Q: What does DFT-r2SCAN give for P_S (site 1 of 3) in SSeZn2 [Cm] (on 1 of 9 sublattice sites)?
A: The computed widest gap near the Fermi level is 1.947 eV and the computed gap between filled and empty levels is 0.000 eV.

Task: estimate the DD-PBE0 result for Cd8S3Se3Te2 [Pm].
Answer: computed widest gap near the Fermi level 1.310 eV and computed gap between filled and empty levels 1.310 eV

Q: What does r2SCAN0 give for Ni_Cu in orthorhombic copper metagermanate [Pmma] (on 1 of 6 sublattice sites) (remark: not the ground state)?
A: The computed widest gap near the Fermi level is 4.362 eV, the computed gap between filled and empty levels is 4.362 eV, the net spin moment of the cell is 7 μB and the largest spin moment on one atom is 1.780 μB.
When undoped CuGeO3 (Pmma) is measured, the optical gap is 3.5 eV (roughly, at an unstated temperature, from the absorption edge).

Task: estimate the r2SCAN+rVV10 result for neutral V_Sn in O6PbSnSr2 [P21/c] (supercell size: 40 atoms).
Answer: computed widest gap near the Fermi level 1.208 eV and computed gap between filled and empty levels 0.000 eV

Task: estimate the HSE06+D3(BJ) result for TiCl3 [C2/c] (remark: doubtful).
Answer: computed widest gap near the Fermi level 1.941 eV

Task: estimate the evGW0@r2SCAN result for Se substituting for O (site 1 of 3) in Sr2SnO4 [P42/ncm] (1 in 16).
Answer: computed widest gap near the Fermi level 3.657 eV and computed gap between filled and empty levels 3.657 eV
In the lab, undoped Sr2SnO4 (Cmce) shows an optical gap of 4.6 eV (roughly, at an unstated temperature, by optical absorption).

Task: estimate the vdW-DF-cx result for neutral In_i in AlGa2In4P7 [Cm] (supercell size: 42 atoms).
Answer: computed widest gap near the Fermi level 0.525 eV and computed gap between filled and empty levels 0.000 eV

Q: What does DFT (LDA) give for neutral P_Ga in Al4Ga3P7 [R3] (supercell size: 28 atoms)?
A: The computed widest gap near the Fermi level is 0.831 eV and the computed gap between filled and empty levels is 0.282 eV.